First-principles data

Formula; Symmetry; Method; Result; lab value
FeCePN; No. 129; r2SCAN; magnetization M 0.00 μB per atom; -
zirconium dibromide (ZrBr2); No. 12; r²SCAN+rVV10; magnetization M 0.00 μB per atom; -
cesium trifluoride (CsF3); No. 166; r²SCAN+rVV10; volume per atom 18.5 Å^3/atom; -
InTlCl2; No. 38; HSE06; theoretical Eg (direct) 2.17 eV; -
LiNi2FeO4; I4/mmm; r²SCAN+U; formation enthalpy -1.58 eV/atom; -
TlLi3; No. 225; r2SCAN; "crystal density 5.11 g/cm^3; formation energy with respect to competing phases -6 meV per atom; cohesion energy 1.96 eV/atom; DOS at the Fermi level 0.36 per eV per atom"; -
BST50 (BaSrTi2O6); No. 194; r²SCAN+rVV10; theoretical E_gap 2.18 eV; Ba0.5Sr0.5TiO3 (alloy, Pm-3m): optical gap 3.2 eV (film, spin-coated at 8000 rpm on Si(100), annealed 850 C, reflectance Tauc plot)
lithium magnesium nitride (LiMgN); No. 216; an optimally tuned hybrid; theoretical E_gap 4.12 eV; LiMgN (alloy, Fm-3m): band gap 3.2 eV (photoacoustic spectroscopy)